Computed values

formula & space group & observed & method & volume per atom [Å^3/atom] \\
\hline
orthorhombic KBeF$_3$ (potassium trifluoroberyllate) & Cmc2$_1$, #36 & - & r²SCAN+rVV10 & 14 \\
cubic Li$_{17}$Sr$_6$Si$_7$ & Fm$\bar{3}$m, #225 & - & r²SCAN & 21 \\
monoclinic NaAlS$_2$ & C2/c, #15 & - & r²SCAN+rVV10 & 21 \\
tetragonal KBa$_4$Bi$_3$O & I4/mcm, #140 & volume 37.22 Å³/atom (293 K, diffraction) & r²SCAN+rVV10 & 37 \\
cubic VOsSb & F$\bar{4}$3m, #216 & - & r²SCAN & 18 \\
monoclinic CsAu$_2$PS$_4$ & C2, #5 & - & r²SCAN+rVV10 & 25 \\
monoclinic LuAlB$_2$O$_6$ & C2/c, #15 & - & r²SCAN & 8 \\
monoclinic ScZr$_2$S$_4$ & P2/m, #10 & - & r²SCAN & 20 \\